At the LAK level, blythite (Mn₅Si₃O₁₂) shows a ΔE_f of -2.5 eV/atom.

At the QSGW with the vertex level, cubic perovskite CsCaCl₃ [Pm3̄m] (geometry: r2SCAN-rVV10) shows a computed smallest direct band-gap energy E_g,dir of 9.10 eV.

At the DFT-r2SCAN level, rhombohedral CsGeI₃ shows a c-axis length of 10.842 Å. Measurements on it find a = 8.358, c = 10.61 Å (293 K, diffraction).

At the rVV10 level, zinc-blende InSb shows a volume per atom of 37 Å³ per atom. Measurements on it find a volume of 33.85 Å³/atom (diffraction).

According to rVV10, the rhodium antimonide RhSb₃ [Im3̄] has a lattice parameter a of 9.479 Å. In experiments on RhSb3 (Im-3), a = 9.232 Å (skutterudite, 298 K).

At the HSE06, corrected for spin-orbit coupling level, Pb₄(BO₃)₂(SO₄) [P2₁/c] shows a computed bandgap of 4.0 eV. Measurements on it find a band gap of 4.03 eV (monoclinic).

According to revPBE+D3, intermetallic CeRhIn₅ [P4/mmm] has a spin contribution to the Ce magnetic moment of 0.69 μB. Experiment gives it an ordered moment of 0.8 μB (for Ce, approximate value).

According to r²SCAN0, the beryllium aluminum oxide BeAl₂O₄ [Pnma] has a computed bandgap of 9.9 eV. When BeAl2O4 (Pnma) is measured, the band gap is 9.0 eV (single crystal, 300 K, estimate from VUV reflection and luminescence excitation spectra).

At the B3LYP level, galaxite (MnAl₂O₄) shows an effective isotropic shear modulus μ of 87.3 GPa, a polycrystalline Young's modulus E of 228 GPa, an isotropic Poisson's ratio of 0.303, an elastic constant C11 of 270 GPa, an elastic constant C12 of 154 GPa and an elastic constant C13 of 154 GPa. Measurements on MnAl2O4 (Fd-3m) find a shear modulus of 88.7 GPa (single crystal, Brillouin scattering), a C11 of 271.3 GPa (single crystal, Brillouin scattering) and a C12 of 164.8 GPa (single crystal, Brillouin scattering).

At the revPBE+D3 level, the potassium vanadium oxide KV₄O₁₀ [Cmcm] (remark: the same as without the splitting, since it is a metal in revPBE+D3) shows a highest Γ-point phonon frequency including LO-TO splitting of 1045 cm^-1.

According to DFT-HSE06, ScF3 [Pm-3m] has a computed smallest direct band-gap energy E_g,dir of 9.30 eV.

At the r²SCAN+D4 level, BaB6 [Pm-3m] shows a ΔE_f of -0.5 eV/atom. Measurements on it find a formation enthalpy of -79.6 kcal/mol (298 K).

At the DFT-r2SCAN level, KSb₅S₈ [Pc] shows a lattice parameter a of 8.371 Å, a cell parameter along the b axis of 19.679 Å, a c-axis length of 12.369 Å and a lattice angle β of 131.77 °.

At the PBE0 level, cubic GaV₄Se₈ shows a volume per atom of 21 Å³ per atom. When it is measured, the volume is 20.02 Å³/atom (diffraction).

According to r²SCANh, Pb₃(B₃O₇)(NO₃) [Pnma] (single point on the r2SCAN geometry) has a computed bandgap of 4.3 eV.

At the vdW-DF-cx level, wurtzite BeO [P63mc] shows a lattice parameter a of 2.706 Å and a c-axis length of 4.395 Å. Experiment gives it a = 2.69 Å.